According to r²SCAN+rVV10, InMgS₄Sc (P4̄m2) has a mean atomic volume of 21.9 A^3/atom.
At the DFT (r2SCAN) level, GaLi₃N₂ (Ia3̄) shows a mean atomic volume of 9.2 A^3/atom. Experiment gives GaLi3N2 (Ia-3) a volume of 9.20 Å³/atom (diffraction).
At the DFT (r2SCAN) level, Cu₂GeMgO₄ (C2/m) shows a mean atomic volume of 10.9 A^3/atom.
According to DFT (r2SCAN), F₃H₂NZn₂ (P2₁/m) has a mean atomic volume of 10.7 A^3/atom.
At the DFT (r2SCAN) level, C₂Re₃ (R3̄m) shows a mean atomic volume of 10.9 A^3/atom.
According to DFT (r2SCAN), As₃GeNi₄ (P6₃/mmc) has a mean atomic volume of 14.0 A^3/atom.
According to r²SCAN+rVV10, O₂SSeZr₂ (P4/nmm) has a mean atomic volume of 14.3 A^3/atom.
At the DFT (r2SCAN) level, La₂O₅ (C2/m) (spin polarisation off) shows a mean atomic volume of 14.3 A^3/atom.